Simulation summary

Cs2PuCl6 [No. 164] / DFT-PBEsol / cell volume per atom 32 A^3/atom; vs experiment: volume = 32.26 Å³/atom (diffraction)
LaIrBiO6 [P-31c] / DFT-PBEsol / cell volume per atom 15 A^3/atom
Y3PdLi2 [No. 123] / DFT-r2SCAN / cell volume per atom 24 A^3/atom
BaSrCuP2 [Cmc21] / DFT-PBEsol / cell volume per atom 26 A^3/atom
BaZnO2 [No. 152] / DFT-HSE06 / cell volume per atom 17 A^3/atom; vs experiment: volume = 17.00 Å³/atom (diffraction)
La2Au2CuPt3 [No. 8] / DFT-PBEsol / cell volume per atom 20 A^3/atom
Ta2Nb2C5 [No. 8] / DFT-r2SCAN / cell volume per atom 12 A^3/atom
Gd3InO [No. 221] / DFT-PBEsol / cell volume per atom 22 A^3/atom
ordered Mg1.5Cd0.5Hf2Co3 [No. 6] / PET-OMat-S (machine-learned potential) / cell volume per atom 16 A^3/atom
NbRuFeIn [No. 216], ε_biax = +3% in the (001) plane / MACE-MPA-0 (machine-learned potential) / cell volume per atom 16 A^3/atom
TiRuRhAl [No. 216], ε_biax = -1.2% in the (110) plane / PET-MAD-S 1.6 (machine-learned potential) / cell volume per atom 14 A^3/atom
Ga4AlN2As3 [R3m], at 10 GPa / revTPSS / cell volume per atom 16 A^3/atom
MoPt3 [No. 221], ε_biax = -1.5% in the (001) plane / SevenNet-0 (machine-learned potential) / cell volume per atom 16 A^3/atom
SnH3BrClF [No. 62] / r2SCAN+D3(BJ) / cell volume per atom 21 A^3/atom
ScCd2Zn [No. 225] / DFT (LDA) / cell volume per atom 18 A^3/atom
ordered Ge0.5Si0.5O2 [No. 109], ε_biax = -3% in the (001) plane / BEEF-vdW / cell volume per atom 9 A^3/atom
Au2AlGaO4 [R-3m] / HSE12s / cell volume per atom 11 A^3/atom
Rb2ZnH4 [I4/mmm] / BEEF-vdW / cell volume per atom 17 A^3/atom
CoAg6Al [No. 123], ε_biax = +2.25% in the (001) plane / MACE-MPA-0 (machine-learned potential) / cell volume per atom 17 A^3/atom
Ru2CoNi4 [No. 44] / DFT-PBEsol / cell volume per atom 11 A^3/atom
PdNi2B [No. 63], ε_biax = -0.5% in the (001) plane / DFT-r2SCAN / cell volume per atom 10 A^3/atom
Ga3PAs2 [I-4m2] / GFN1-xTB (tight binding) / cell volume per atom 23 A^3/atom
In2Ga3As2Bi3 [Imm2], +1.5% biaxial strain in the (001) plane / DFT-PBEsol / cell volume per atom 31 A^3/atom
C3H9ClSi [No. 11], at p = 4 GPa / r2SCAN+D3(BJ)-ATM / cell volume per atom 9 A^3/atom; vs experiment: C3H9ClSi (P21/m) at ambient pressure: volume = 11.72 Å³/atom (157 K, diffraction)